Simulation summary

Crystal  Symmetry  System  Functional  Remark  Result  experimental value
CsTcF6  Fm-3m  -  DFT (r2SCAN)  -  theoretical band gap 0.00 eV  -
HfZr$_2$GeO$_8$  Cmm2, orthorhombic  -  DFT-PBEsol  -  static dielectric constant ε$_0$ 46.3  -
Ge$_2$O$_3$  P2$_1$/c, monoclinic  -  TASK  -  harmonic average of the effective mass of holes over crystal directions 1.831 mₑ  -
Ni2In3  P-3m1  -  PET-OMAD-S (machine-learned potential)  without LO-TO splitting  highest-frequency Γ mode without LO–TO splitting 215 cm-1  -
ScPd$_2$Ag  P4/mmm, tetragonal  -  rVV10  -  cell volume per atom 17.0 Å3/atom  -
BaBi$_2$O$_4$  C2/m, monoclinic  -  DFT-PBEsol  -  cell volume per atom 20.2 Å3/atom  -
SbAsS$_2$F$_2$  Pmn2$_1$, orthorhombic  -  r2SCAN+D3(BJ)  without LO-TO splitting  highest-frequency Γ mode without LO–TO splitting 394 cm-1  -
NaH3N3C3O3Cl  R3m  -2.25% biaxial strain in the (0001) plane  GW (G0W0@HSE06)  doubtful: the step to a band edge, which was taken from another method's bands, may not hold here  theoretical band gap 8.84 eV  -
YZnSbO  P4/nmm, tetragonal  -  MACE-MPA-0 (machine-learned potential)  -  bulk modulus B 77 GPa  -
beryllium monoxide  P6$_3$/m, hexagonal  -  DFT (r2SCAN)  -  unit-cell parameter a 6.389 Å; lattice constant c 2.746 Å; mass density 2.567 g/cm3; mean nearest-neighbour (NN) spacing 1.580 Å  BeO (wurtzite, P63mc): density 3.03 g/cm³
silver aluminium diselenide  P4$_2$/m, tetragonal  -  evGW0@PBEsol  -  theoretical band gap 3.93 eV  AgAlSe2 (I-42d): band gap 2.7 eV (powder, diffuse reflectance)
MgBeZn$_2$S$_4$  R3m, rhombohedral  -  PET-OMAD-S (machine-learned potential)  -  lowest Γ-point phonon frequency excluding acoustic modes (imaginary reported as negative) 57.62 cm-1  -